Calculated properties

DFT-PBE predicts that Sc2AlN3 (space group Immm) has a volume of 11 Å³ per atom.
vdW-DF gives MoSn2S6 (space group C2/m) a volume of 24 Å³ per atom.
DFT-PBEsol predicts that Li3TlTe2Se (space group P4/mmm, No. 123) has a volume of 28 Å³ per atom.
DFT-PBEsol predicts that cotunnite-type barium chloride has a volume of 28 Å³ per atom. Experimentally, it has a volume of 29.24 Å³/atom (diffraction).
DFT-PBEsol gives Ta3CN2 (space group Ama2, No. 40) a volume of 11 Å³ per atom.
MACE-MPA-0 (machine-learned potential) predicts that Al5InWO12 (space group P1, No. 1) has a volume of 10 Å³ per atom.
rev-vdW-DF2 predicts that ScSnSbTe4 (space group R3m) has a volume of 31 Å³ per atom.
DFT-PBE predicts that RuCoAl4 (space group R-3m, No. 166) has a volume of 16 Å³ per atom.